{"formula": "Cs2BaF4", "sg": "I4/mmm, no. 139", "xc": "DFT-HSE06", "calculated direct band gap [eV]": 7.09}
{"formula": "ordered KMnAs0.5P0.5", "sg": "P4mm, no. 99", "xc": "DFT-HSE06", "calculated direct band gap [eV]": 1.86}
{"formula": "InPS4", "sg": "I-4, no. 82", "xc": "DFT-HSE06", "calculated direct band gap [eV]": 3.61, "observed": "band gap 3.44 eV"}
{"formula": "ordered K0.75Na1.25TiO3", "sg": "P1, no. 1", "xc": "DFT-HSE06", "calculated direct band gap [eV]": 5.50}
{"formula": "AcBiO2Se", "sg": "Cm", "xc": "DFT-HSE06", "calculated direct band gap [eV]": 2.47}
{"formula": "metaboric acid", "sg": "Cc, no. 9", "xc": "DFT-HSE06", "calculated direct band gap [eV]": 9.52}
{"formula": "Cs2BaHgSb2", "sg": "Pmc21, no. 26", "xc": "DFT-HSE06", "calculated direct band gap [eV]": 0.51}
{"formula": "PbGeTe2", "sg": "R3m, no. 160", "xc": "DFT-HSE06", "calculated direct band gap [eV]": 1.18}